[HSE06] cubic SiZn2 (#225): calculated band gap = 0.00 eV
[PBEsol] monoclinic O2Si (#14), -1% biaxial strain in the (001) plane (remark: without LO-TO splitting): maximum zone-center phonon frequency (no LO-TO splitting) = 1235 1/cm [lab value: unstrained O2Si (rutile (stishovite), P42/mnm): highest zone-centre phonon = 967 cm⁻¹ (Raman scattering)]
[M06-SX] wolframite-type MgO4W (#13), +0.5% biaxial strain in the (001) plane: calculated min. direct gap = 5.662 eV [lab value: MgO4W (P2/c): optical gap = 4.17 eV (at an unstated temperature, by ultraviolet–visible spectroscopy, on a sample made by solid-state reaction)]
[r2SCAN+D3(BJ)] rhombohedral COSe (#160): volume per atom = 23.0 Å³ per atom
[MS0] tetragonal BeMgP4Si2 (#82): CBM effective mass = 0.37 m0
[PBEsol+DMFT] monoclinic Au3Co3Fe (#8), -1.5% uniaxial strain along [100]: calculated band gap = 0.00 eV
[PBEsol] tetragonal InLa2Pt2 (#127) (remark: without LO-TO splitting): maximum zone-center phonon frequency (no LO-TO splitting) = 155 1/cm
[SevenNet-0 (machine-learned potential)] tetragonal BaCoGa6 (#123): isotropic shear modulus μ (Hill approximation) = 18.94 GPa, Young's modulus (Voigt–Reuss–Hill average) = 51.65 GPa, elastic modulus C11 = 87.40 GPa, elastic modulus C12 = 44.92 GPa, elastic modulus C13 = 51.57 GPa, elastic modulus C33 = 99.28 GPa
[r²SCAN] monoclinic CuSb (#11): density of electronic states g(E) within roughly 0.2 eV on either side of the Fermi level = 0.397 states/eV per atom, Fermi velocity averaged over the Fermi surface = 9.874 10⁵ m/s
[HSE06] trigonal Hg2SeTe2Zn (#156), at 2 GPa: calculated band gap = 0.21 eV
[r²SCAN] rhombohedral CaO8S2Sr (#148), -0.8% uniaxial strain along [0001]: CBM effective mass = 0.48 m0
[PBEsol] tetragonal BCFeHf (#129), +3% biaxial strain in the (001) plane (remark: not the ground state): strain energy per atom = 28.93 meV atom⁻¹, avg. in-plane stress (+ = tension) = 13.91 GPa
[HISS+SOC] trigonal MgS (#156): calculated min. direct gap = 5.070 eV, directional harmonic mean hole mass ⟨1/mh*⟩⁻¹ = 0.847 m0
[r2SCAN+D4] 15R-CSi, +2.25% shear strain between [11-20] and [1-100]: CBM effective mass = 0.35 m0 [lab value: unstrained CSi (15R, R3m): electron mass = 1 m_e]
[PET-OMat-S (machine-learned potential)] rhombohedral CoIn2O6Ti (#146), +1.5% biaxial strain in the (0001) plane: strain energy per atom = 5.250 meV atom⁻¹, avg. in-plane stress (+ = tension) = 4.564 GPa
[SevenNet-0+D3(BJ) (machine-learned potential)] tetragonal BeCdO4Si (#82) (remark: without LO-TO splitting): maximum zone-center phonon frequency (no LO-TO splitting) = 892 1/cm
[PBEsol] monoclinic GeSiTi2 (#12), -0.5% biaxial strain in the (100) plane: density of electronic states g(E) within roughly 0.2 eV on either side of the Fermi level = 0.525 states/eV per atom, strain energy per atom = 0.379 meV atom⁻¹, avg. in-plane stress (+ = tension) = -0.777 GPa
[HISS] NaIO3 (Pm-3m): calculated band gap = 0.00 eV
[PBEsol] Ca2UCdO6 (Fm-3m): min. optical phonon freq. at Γ (imag. as negative) = -246.4 1/cm, average ε∞ = 4.629, polarization-averaged long-wavelength refractive index = 2.151, birefringence (ne − no) = 0.000
[PET-OMat-S (machine-learned potential)] trigonal AgCoSn2 (#164): min. optical phonon freq. at Γ (imag. as negative) = 95.23 1/cm
[r²SCAN] monoclinic AgAlMgSe3 (#8): CBM effective mass = 0.19 m0
[WC] hexagonal Al2PtTa6 (#189) (remark: doubtful: it includes the strain energy of another functional's geometry): ΔHf = -0.18 eV atom⁻¹
[HSE06] cubic Au5La (#216): Hill-averaged Poisson ratio = 0.429, longitudinal acoustic velocity (polycrystalline average) = 3.029 km/s, transverse acoustic velocity vT in polycrystalline form = 1.067 km/s, Debye temperature from elastic wave velocities = 132.1 K
[PBEsol] trigonal Nb10Sn7 (#162): elastic modulus C33 = 250.8 GPa, elastic modulus C44 = 53.20 GPa, Hill-averaged Poisson ratio = 0.327, longitudinal acoustic velocity (polycrystalline average) = 5.194 km/s, transverse acoustic velocity vT in polycrystalline form = 2.635 km/s, Debye temperature from elastic wave velocities = 328.5 K